Calculated properties

Task: estimate the r²SCAN result for GeSi3 (P-3m1) (remark: without LO-TO splitting).
Answer: highest-frequency Γ mode without LO–TO splitting 500 1/cm
Measurements on Si0.75Ge0.25 (diamond-type random alloy, Fd-3m) find a highest zone-centre phonon of 502 cm⁻¹ (film, 300 K, Raman scattering).

Task: estimate the GGA-PBEsol result for NaScTiPbO6 (R3) (remark: doubtful).
Answer: harmonic average of the effective mass of holes over crystal directions 1.818 mₑ

Task: estimate the r2SCAN+SOC result for TiNbGaAl (Pmmm) (biaxial ε_∥ = -2%, (100) plane).
Answer: calculated band gap 0.00 eV

Q: What does HSE06 give for Ba4Zn2BiAsSb2 (Pm) (remark: doubtful)?
A: The harmonic average of the effective mass of holes over crystal directions is 0.342 mₑ.

Task: estimate the GGA-PBEsol result for SrCaNCl (P6_3mc).
Answer: minimum optical phonon frequency ω_min at the Γ point (imaginary modes negative) 49.58 1/cm, orientationally averaged electronic relative permittivity ε_r,∞ 4.780, orientationally averaged refractive index in the long-wavelength limit 2.186 and extraordinary minus ordinary refractive index -0.102

Q: What does vdW-DF-cx give for TiZn3 (P6_3/mmc) (at the lattice parameters of ZrZn3)?
A: The mean density of states in a window of roughly ±0.2 eV centred on E_F is 0.603 states/eV per atom.

Q: What does r2SCAN+rVV10 give for 1T-GeI2 (biaxial ε_∥ = +0.75%, (0001) plane)?
A: The strain energy per atom is 0.637 meV per atom and the mean biaxial stress (tension positive) is 0.374 GPa.

Q: What does LDA give for CoPt3 (I4/mmm)?
A: The mean density of states in a window of roughly ±0.2 eV centred on E_F is 1.374 states/eV per atom, the mean carrier speed at the Fermi energy is 3.021 10⁵ m/s, the spin polarization P close to the Fermi level is -22.52 % and the maximum site-projected spin moment is 1.861 μB.
In the lab, CoPt3 (L1_2 ordered, Pm-3m) shows an ordered moment of 1.64 μB (for Co, bulk, chemically ordered, polarized neutron scattering).